At the r2SCAN level, AlGa2N3 (No. 44) (+0.5% biaxial strain in the (001) plane) shows an average ε∞ of 5.025 and an orientationally averaged refractive index in the long-wavelength limit of 2.242.
At the PBE+D3(BJ) level, I-AuBr (No. 141) (+2% biaxial strain in the (110) plane, other dimensions held) shows an average ε∞ of 5.308.
At the PBEsol+U level, layered LiCoO2 (No. 166) (+1% biaxial strain in the (0001) plane) shows an average ε∞ of 6.005 and an orientationally averaged refractive index in the long-wavelength limit of 2.450.
At the r2SCAN+D3(BJ) level, ferroelectric LiNbO3 (No. 161) (-1% uniaxial strain along [1-100]) shows an average ε∞ of 4.905 and an orientationally averaged refractive index in the long-wavelength limit of 2.215. In the lab, unstrained LiNbO3 (R3c) shows an electronic permittivity of 4.5 (single crystal, at 1060 nm, square of refractive index at 1.06 um) and a refractive index of 2.23.
At the LDA level, hexagonal LaCl3 shows an average ε∞ of 3.952, an orientationally averaged refractive index in the long-wavelength limit of 1.988 and an extraordinary minus ordinary refractive index of 0.091. When LaCl3 (P63/m) is measured, the electronic permittivity is 3.71 (hexagonal, single crystal, along c, IR reststrahlen reflection fit) and the refractive index is 1.9 (at 335 nm, at emission peak wavelength).
According to PBE, CsNaTa2O6 (P4/mmm) has an average ε∞ of 5.806, an orientationally averaged refractive index in the long-wavelength limit of 2.410 and an extraordinary minus ordinary refractive index of 0.006.
At the PBEsol level, BeZnO2 (P3m1) (-1.5% uniaxial strain along [1-100]) shows an average ε∞ of 3.931.
According to PBE, Mg3HgO4 (No. 65) (-2.25% biaxial strain in the (100) plane, other dimensions held) (remark: doubtful) has an average ε∞ of 4.577.
According to PBEsol, body-centered tetragonal ZnO (remark: doubtful) has an average ε∞ of 5.387 and an orientationally averaged refractive index in the long-wavelength limit of 2.321. When ZnO (P63mc) is measured, the electronic permittivity is 3.7 (optical frequencies) and the refractive index is 2.01 (at 633 nm).
According to r2SCAN, BSb (F-43m) has an average ε∞ of 10.82, an orientationally averaged refractive index in the long-wavelength limit of 3.289 and an extraordinary minus ordinary refractive index of 0.000.
According to PBE+D3(BJ), CsI (No. 225) has an average ε∞ of 2.800, an orientationally averaged refractive index in the long-wavelength limit of 1.673 and an extraordinary minus ordinary refractive index of 0.000. Experiment gives CsI (Pm-3m) an electronic permittivity of 3 (table mostly at 300 K) and a refractive index of 1.79 (emission peak 550 nm).
At the PBE level, TiSiO4 (No. 65) (on the lattice of SnSiO4) (remark: doubtful) shows an average ε∞ of 6.079 and an orientationally averaged refractive index in the long-wavelength limit of 2.466.
At the r2SCAN level, CuAlTi2O6 (No. 146) (+2.4% biaxial strain in the (0001) plane, other dimensions held) (remark: doubtful) shows an average ε∞ of 7.718 and an orientationally averaged refractive index in the long-wavelength limit of 2.778.
At the PBE+D3(BJ) level, SnSSe (No. 10) (+3% uniaxial strain along [001]) (remark: doubtful) shows an average ε∞ of 10.71 and an orientationally averaged refractive index in the long-wavelength limit of 3.273.
According to LDA, HfSnO4 (P4/mmm) (remark: doubtful) has an average ε∞ of 5.593 and an orientationally averaged refractive index in the long-wavelength limit of 2.365.
At the LDA level, GaAlN2 (No. 156) shows an average ε∞ of 5.161, an orientationally averaged refractive index in the long-wavelength limit of 2.272 and an extraordinary minus ordinary refractive index of 0.037. In experiments on Al0.5Ga0.5N (alloy, P63mc), the electronic permittivity is 4.4 (film, in the basal plane, infrared ellipsometry).
According to LDA, α-cristobalite SiO2 (No. 92) (+1.5% biaxial strain in the (001) plane, other dimensions held) has an average ε∞ of 2.233, an orientationally averaged refractive index in the long-wavelength limit of 1.494 and an extraordinary minus ordinary refractive index of -0.008. In the lab, unstrained SiO2 (P43212) shows an electronic permittivity of 2.211 (in the basal plane). In the lab, unstrained SiO2 (α-cristobalite, P41212) shows a refractive index of 1.484 (at 589.2 nm) and a size of the birefringence of 0.003 (single crystal, average value for the natural mineral).
At the PBE level, Sc2InN3 (No. 164) shows an average ε∞ of 9.386.
According to PBEsol, cubic ZnS (at 3 GPa) has an average ε∞ of 6.054, an orientationally averaged refractive index in the long-wavelength limit of 2.461 and an extraordinary minus ordinary refractive index of 0.000. Measurements on ZnS (wurtzite, P63mc) at ambient pressure find a size of the birefringence of 0.004 (single crystal, at 1400 nm). Measurements on ZnS (zincblende, F-43m) at ambient pressure find an electronic permittivity of 5.07 and a refractive index of 2.37 (average index).
According to PBEsol, SrCdAsBr (Pmm2) (on the lattice of SrCdAsI) has an average ε∞ of 5.615 and an orientationally averaged refractive index in the long-wavelength limit of 2.370.
According to PBE, AgCd2CCl (Imma) (Ima2 order) (remark: doubtful) has an average ε∞ of 8.762 and an orientationally averaged refractive index in the long-wavelength limit of 2.960.
At the PBE+D3(BJ) level, Mg2PI (R3m) (remark: doubtful) shows an average ε∞ of 5.735 and an orientationally averaged refractive index in the long-wavelength limit of 2.395.
At the PBE level, zinc blende GaN shows an average ε∞ of 5.870. In experiments on it, the electronic permittivity is 5.35 (zinc blende, single crystal, 300 K).
At the PBE level, CdZnSe2 (Pmn21) (remark: doubtful) shows an average ε∞ of 7.753 and an orientationally averaged refractive index in the long-wavelength limit of 2.784.